Compound & Symmetry & Method & Volume per atom [A^3/atom] & experiment \\
\hline
Hg2NCl & P63/mmc & r2SCAN & 27 & - \\
tetragonal Pd2La2O5 & P42/m, no. 84 & r2SCAN & 14 & volume = 14.05 Å³/atom (diffraction) \\
tetragonal Fe2TiTa5 & P-4m2, no. 115 & r2SCAN & 16 & - \\
triclinic Co2Fe2Mn & P-1, no. 2 & PBEsol & 11 & - \\
Ca6SnSiNF & F-43m & r2SCAN & 23 & - \\
orthorhombic CdAg2GeS4 & Pmn21, no. 31 & r2SCAN & 23 & - \\
rock-salt scandium monoselenide & - & rMS-RPBEl & 21 & volume = 20.09 Å³/atom (diffraction) \\
tetragonal Ru3Ta2 & I4/mmm, no. 139 & PBEsol & 15 & - \\
VB3 & R-3m & r2SCAN & 8 & - \\
cubic SnNi2S4 & Fd-3m, no. 227 & PBEsol & 18 & - \\
cubic Ni4Ti3HfSi4 & P-43m, no. 215 & PBEsol & 14 & - \\
orthorhombic CuPt2W & Cmmm, no. 65 & PBEsol & 14 & - \\
PbPo & Fm-3m & PBEsol & 36 & volume = 35.77 Å³/atom (diffraction) \\
tetragonal PtCo & I41/amd, no. 141 & SevenNet-l3i5 (machine-learned potential) & 14 & PtCo (P4/mmm): volume = 13.34 Å³/atom (diffraction) \\
orthorhombic Al8Ni2Rh4RuIr & Imm2, no. 44 & PBEsol & 13 & - \\
cubic MoWNbTa & F-43m, no. 216 & PBEsol & 16 & - \\
rhombohedral MgCN2 (magnesium cyanamide) & R-3m, no. 166 & PET-OMat-S (machine-learned potential) & 11 & - \\
monoclinic Pb4Se3Te & P21/m, no. 11 & PET-OMat-S (machine-learned potential) & 31 & - \\
cubic CaTiF6 (calcium hexafluorotitanate) & Fm-3m, no. 225 & HSE06 & 18 & CaTiF6 (R-3m): volume = 16.99 Å³/atom (diffraction) \\
HfZrRuCo & F-43m & r2SCAN & 17 & - \\
orthorhombic Rh4Ir5 & Immm, no. 71 & SevenNet-l3i5 (machine-learned potential) & 15 & - \\
rhombohedral TiInTlKCl6 & R3, no. 146 & vdW-DF & 31 & - \\
orthorhombic Ca6SrBaSe8 & Imm2, no. 44 & r2SCAN & 28 & - \\
orthorhombic GeSi3 & Cmme, no. 67 & GFN1-xTB (tight binding) & 24 & - \\
rhombohedral Zn7Ti5Sc & R3m, no. 160 & MACE-MPA-0 (machine-learned potential) & 16 & - \\
tetragonal SrHfO3 & I4/mcm & SevenNet-0 (machine-learned potential) & 14 & - \\
anatase-type zirconia & - & r2SCAN & 14 & ZrO2 (P21/c): volume = 11.74 Å³/atom (diffraction) \\
CoSe2 & P-3m1 & rVV10 & 19 & CoSe2 (Pa-3): volume = 16.76 Å³/atom (diffraction) \\
CoPtCu2 & I-4m2 & PBEsol & 12 & - \\
CdS & Pmmn & Stillinger-Weber (force field) & 29 & CdS (F-43m): volume = 24.81 Å³/atom (diffraction) \\
tetragonal AlPtCoIr & P4mm, no. 99 & PET-OMat-S (machine-learned potential) & 14 & - \\
MnFe & P-3m1 & MEAM (force field) & 12 & - \\